PBE gives TiSiO4 (space group Pnc2) (remark: without LO-TO splitting) a highest zone-center phonon of 828 cm-1.
As measured, KH (Fm-3m) has a volume of 23.15 Å³/atom (diffraction). LDA gives KH (space group Fm-3m) a volume of 20 Å³/atom.
Experimentally, unstrained WO3 (P21/c) has a smallest direct gap of 3.5 eV (direct optical gap, photoelectrochemical). RPBE gives h-WO3 (space group P6/mmm) (+1% [1-100] uniaxial strain) a theoretical smallest direct gap of 1.289 eV.
Experiment gives LaIr3 (R-3m) at ambient pressure a band gap of 0 eV (a metal, no gap). r2SCAN gives LaIr3 (space group R-3m) (at 16 GPa) a theoretical band gap of 0.0 eV.
PET-OMat-S (machine-learned potential) gives RuCo2NiSi8 (space group Cm) (+2% uniaxial strain along [001]) a volume of 13 Å³/atom.
When HfO2 (phase not stated) is measured, the band gap is 5.5 eV. r2SCAN gives HfO2 (space group P42/nmc) a theoretical band gap of 5.3 eV.
r2SCAN predicts that AgCuSe (space group Cmcm) (shear strain of +5.4% between the [001] and [100] directions) has a mean distance to the nearest neighbour of 2.440 Å, a shortest distance from Se to its first shell of neighbours of 2.380 Å and a longest distance from Se to its first shell of neighbours of 2.560 Å.
When unstrained AlSb (zincblende, F-43m) is measured, the smallest direct gap is 2.3 eV (295 K, critical point E0, electroreflectance). PBE0@PBE predicts that AlSb (space group F-43m) (+3% biaxial strain in the (001) plane) has a theoretical smallest direct gap of 2.610 eV.
PBE predicts that PtCuAl4 (space group P4/mmm) has a lowest optical phonon at the zone centre (negative if imaginary) of 72.32 cm⁻¹.
MACE-MPA-0 (machine-learned potential) predicts that Y2GeSiO7 (space group Pm) ((001) biaxial strain, ε = -2%) has a volume of 13 Å³/atom.
PBEsol gives TaNb3C4 (space group Pmm2) ((100) biaxial strain, ε = +1.2%) a density of states within about 0.4 eV of the Fermi level of 0.229 states/eV per atom, an energy relative to the unstrained cell of 7.008 meV/atom and a mean in-plane stress, positive in tension of 8.025 GPa.
SevenNet-l3i5 (machine-learned potential) gives NbMoSe4 (space group P-6m2) (remark: doubtful: it includes the strain energy of another functional's geometry) a formation energy of -0.7 eV/atom.
PBEsol predicts that Co3Pd (space group C2/m) (nonmagnetic calculation) has a density of states within about 0.2 eV of the Fermi level of 2.494 states/eV per atom and a mean Fermi velocity of 1.956 10⁵ m/s.
PBE predicts that Ba2SnZrO6 (space group P4/mmm) has an electron effective mass of 0.31 m_e.
PET-MAD-S 1.6 (machine-learned potential) predicts that HfTiNbN3 (space group P3m1) (-1.6% biaxial strain in the (0001) plane) has an energy relative to the unstrained cell of 5.419 meV/atom and a mean in-plane stress, positive in tension of -5.123 GPa.
LDA gives Al4Bi2AsSb (space group P-42m) (remark: without LO-TO splitting) a highest zone-center phonon of 349 cm-1.
r2SCAN predicts that Y2ScAlN4 (space group R-3m) ((10-10) biaxial strain, ε = +0.5%) has an energy relative to the unstrained cell of 0.703 meV/atom and a mean in-plane stress, positive in tension of 1.821 GPa.
PBE+D3(BJ) gives MgHgI4 (space group P-4m2) ((001) biaxial strain, ε = +0.75%) a strain normal to the (001) plane of -0.981 %.
PBEsol gives SrMnIn2 (space group P4/nmm) a density of states within about 0.2 eV of the Fermi level of 0.855 states/eV per atom and a largest spin moment on one atom of 3.546 μB.
PBEsol gives TmZrSb (space group I4/mmm) (+3.6% uniaxial strain along [110]) a volume of 25 Å³/atom.
PBEsol predicts that GaAl2N3 (space group Immm) (+1.6% [100] uniaxial strain) has a lattice constant a of 2.952 Å, a lattice constant b of 4.076 Å, a lattice constant c of 8.737 Å, a density of 5.235 g/cm³, a mean distance to the nearest neighbour of 2.037 Å and a shortest distance from N to its first shell of neighbours of 2.036 Å.
PBEsol predicts that LuCuNI (space group P3m1) has an electron effective mass of 0.48 m_e.
LDA predicts that Co2GeSi (space group P21) (+4.5% shear strain between [001] and [010]) has an energy relative to the unstrained cell of 8.014 meV/atom and a shear stress of 5.147 GPa.
PET-OMat-S (machine-learned potential) predicts that CuPt2FeO4 (space group C2/m) (remark: doubtful: it relaxed to a cell whose proportions differ from the given one's by over 8%) has a shear modulus (Hill average) of 64.34 GPa and a Young's modulus (Hill average) of 169.1 GPa.